Simulation summary

SCAN0 gives chalcopyrite cadmium germanium arsenide a cell volume per atom of 24.6 Å³/atom.

HISS gives BaAg$_2$ZnSi (No. 44) a cell volume per atom of 23.0 Å³/atom.

PBEsol gives BaPbNCl (No. 25) (pressurized to 4.5 GPa) a cell volume per atom of 23.8 Å³/atom.

HSE06 gives Hf$_2$GaN (No. 194) a cell volume per atom of 15.4 Å³/atom.

LDA gives Cd2HgSe2Te (P3m1) a cell volume per atom of 29.2 Å³/atom.

r2SCAN gives Ag$_4$In$_3$ (No. 107) a cell volume per atom of 20.4 Å³/atom.

r2SCAN gives Al$_4$As$_3$Sb (No. 160) (+1% [0001] uniaxial strain) a cell volume per atom of 24.6 Å³/atom.

r2SCAN gives Co$_3$Si (No. 221) (ferromagnetically ordered) (remark: doubtful) a cell volume per atom of 10.9 Å³/atom.

r2SCAN gives potassium lead tribromide (No. 167) a cell volume per atom of 38.2 Å³/atom.

r2SCAN predicts that PbHgZn$_2$Te$_2$Se$_2$ (No. 1) has a cell volume per atom of 30.1 Å³/atom.

r2SCAN gives AuSbO$_2$ (No. 166) ((0001) plane strained biaxially by -2%) a cell volume per atom of 16.9 Å³/atom.

PBEsol gives Hf$_4$Pd$_2$AgAu$_5$ (No. 107) (I4mm atomic arrangement with 10% mixed pairs) a cell volume per atom of 17.5 Å³/atom.

MACE-MPA-0 (machine-learned potential) predicts that Bi$_2$RuTiO$_6$ (No. 12) has a cell volume per atom of 13.0 Å³/atom.

r2SCAN gives Zr$_3$Hf$_2$TiGe$_2$P (No. 38) (Amm2 atomic arrangement with 67% mixed pairs) a cell volume per atom of 18.6 Å³/atom.

HSE06 gives TaNb6WC4 (P3m1) (at 4 GPa) a cell volume per atom of 13.5 Å³/atom.

r2SCAN+D3(BJ) gives Zr$_4$S$_4$Se$_3$Te (No. 156) a cell volume per atom of 24.7 Å³/atom.

r2SCAN predicts that CoPd4Ni2Fe (P4mm) has a cell volume per atom of 13.2 Å³/atom.

r2SCAN+D3(BJ) gives Al$_2$SeS (No. 8) (remark: doubtful) a cell volume per atom of 24.2 Å³/atom.

r2SCAN predicts that Ta3Pd2 (I4/mmm) (-1.5% biaxial strain in the (100) plane) has a cell volume per atom of 16.6 Å³/atom.

EAM (force field) predicts that Co6PtNi5 (Immm) has a cell volume per atom of 11.2 Å³/atom.

revTPSS gives Sr$_3$Ta$_2$HfO$_9$ (No. 164) a cell volume per atom of 13.5 Å³/atom.

As measured, unstrained NbB (Cmcm) has a volume of 11.39 Å³/atom (diffraction). PBEsol gives CrB-type NbB (Cmcm) (+0.75% biaxial strain in the (001) plane) a cell volume per atom of 11.3 Å³/atom.

HSE06 gives Ag$_7$Bi$_3$ (No. 12) a cell volume per atom of 21.5 Å³/atom.

HSE06 predicts that Mg$_2$HgZn$_2$Te$_5$ (No. 119) has a cell volume per atom of 32.1 Å³/atom.

r2SCAN predicts that Zr$_3$NbGa$_2$C$_2$ (No. 164) (P$\bar{3}$m1 atomic arrangement with 17% mixed pairs) has a cell volume per atom of 16.3 Å³/atom.

GFN1-xTB (tight binding) gives SiGe (No. 187) ((10$\bar{1}$0) plane strained biaxially by +0.75%) a cell volume per atom of 23.4 Å³/atom.

r2SCAN predicts that SrCu3Si4O12 (Im-3) has a cell volume per atom of 8.6 Å³/atom.

Measurements on unstrained CF4 (C2/c) find a volume of 13.28 Å³/atom (diffraction). r2SCAN+rVV10 gives α-tetrafluoromethane ((001) plane strained biaxially by +0.5%) a cell volume per atom of 12.0 Å³/atom.

r2SCAN gives FeGaIn (Pmmm) (remark: doubtful) a cell volume per atom of 18.0 Å³/atom.

r2SCAN gives Pt7Co (I4/mmm) (remark: not the ground state) a cell volume per atom of 14.9 Å³/atom.

r2SCAN gives In$_3$Al$_2$P$_3$As$_2$ (No. 160) a cell volume per atom of 24.6 Å³/atom.

r2SCAN predicts that La$_2$HfRh$_4$Ge$_3$ (No. 115) ((100) plane strained biaxially by +1%) has a cell volume per atom of 19.4 Å³/atom.